DFT results

## LiPbN in P42/mmc, at 4.5 GPa
GGA-PBE results
density of states within about 0.2 eV of the Fermi energy: 0.242 states/eV per atom

## SnTiS4 in P-3m1
GW (G0W0 from PBEsol) results
theoretical bandgap energy: 1.1 eV

## Sr2HfTiO6 in Amm2, -2.4% biaxial strain parallel to (001), zero out-of-plane strain
GGA-PBEsol results
remark: doubtful
m_h* (harmonic average over directions): 1.305 m_e

## InTe, sheet
revPBE+D3(BJ) results
ionization potential: 5.0 eV

## BaClI in F-43m
MACE-MPA-0 (machine-learned potential) results
formation energy from the elements: -2.2 eV per atom

## Ti2NbVO8 in Cmm2, under uniaxial strain of +2.4% in the [010] direction
GGA-PBE results
remark: doubtful: the average over energy may be far from the value at the Fermi level itself, and can even change the other way
density of states within about 0.4 eV of the Fermi energy: 0.360 states/eV per atom
spin polarisation of the electronic states near the Fermi level: 83.40 %

## LaIrGe in I41md
r²SCAN results
formation energy from the elements: -1.0 eV per atom

## La2Sc2N3F3 in Pm
GGA-PBEsol results
formation energy from the elements: -2.5 eV per atom

## MnAlPb in P4/nmm
DFT-LDA results
magnetic moment: 0.7 μ_B/atom

## beta-WB in Cmcm, +1.5% uniaxial strain along [001], other dimensions held
MACE-MPA-0 (machine-learned potential) results
energy relative to the unstrained structure: 4.562 meV/atom
longitudinal stress in uniaxial tension (+) or compression (−): 9.148 GPa

## WGeSi in Cmcm
r²SCAN results
formation energy from the elements: -0.1 eV per atom

## hexagonal ZnTe in P63mc, +2.4% biaxial strain parallel to (0001), zero out-of-plane strain
PBE+D3(BJ) results
theoretical E_g^dir: 1.173 eV
expt.: ZnTe (P63mc): band gap = 2.3 eV (nanostructure, micro-photoluminescence of single nanowires at room temperature)

## Rb3K3Au2O2 in P-4m2
AM05 results
formation energy from the elements: -0.7 eV per atom

## Ta2AlN3 in Immm, at 8 GPa
GGA-PBEsol results
cell parameter a: 2.892 Å
length of lattice vector b: 4.210 Å
lattice parameter c: 9.456 Å
crystallographic density D_x: 12.43 g/cc
average nearest-neighbor distance ⟨d_NN⟩: 2.049 Å
average distance from the Ta site to its 6 nearest neighbors: 2.192 Å

## Hg2AsF in P3m1
GGA-PBEsol results
crystallographic density D_x: 9.026 g/cc
average nearest-neighbor distance ⟨d_NN⟩: 2.484 Å
cell parameter a: 4.069 Å
lattice parameter c: 6.354 Å
mean first-shell distance ⟨R⟩ for the F site: 2.277 Å

## O1-NiO2, (0001)-plane biaxial strain: -1.5%
DFT-LDA results
remark: without LO-TO splitting
highest Γ-point phonon frequency: 678 1/cm

## HfTiSe3Te, sheet, on the lattice of HfZrSe3Te
GGA-PBEsol results
average nearest-neighbor distance ⟨d_NN⟩: 2.621 Å
geometric thickness (center to center of the outermost atoms): 3.252 Å
average distance from the Ti site to its 6 nearest neighbors: 2.649 Å

## In3PSb2 in I-4m2, +1.5% biaxial strain parallel to (001), zero out-of-plane strain
PBE+D3(BJ) results
lowest zone-centre optic mode frequency (negative when imaginary): 36.54 1/cm

## NiSe in P63mc
SevenNet-l3i5 (machine-learned potential) results
remark: doubtful: it includes the strain energy of another functional's geometry
energy difference ΔE with respect to the R3m phase: -10.98 meV/atom

## tetragonal BaTiO3 in P4mm, -1% biaxial strain in the (001) plane
PBEsol+U results
theoretical E_g^dir: 2.409 eV
expt.: unstrained BaTiO3 (tetragonal, P4mm): smallest direct gap = 3.05 eV (single crystal, 298 K, from k^2 extrapolation, optical absorption edge)

## zinc-blende GaBi
RPBE results
theoretical bandgap energy: 0.0 eV

## AlGaP2S6, two-dimensional (2D) nanosheet
DFT-LDA results
electron affinity: 3.8 eV

## PbSiGe2 in Pmm2, lattice parameters set to SnSiGe2 values
GGA-PBEsol results
bulk elastic modulus: 69 GPa

## ZnGe2O5 in P-1
r²SCAN results
crystallographic density D_x: 5.778 g/cc
average nearest-neighbor distance ⟨d_NN⟩: 1.816 Å
cell parameter a: 5.137 Å
length of lattice vector b: 5.446 Å
lattice parameter c: 6.876 Å
average distance from the Zn site to its 6 nearest neighbors: 2.190 Å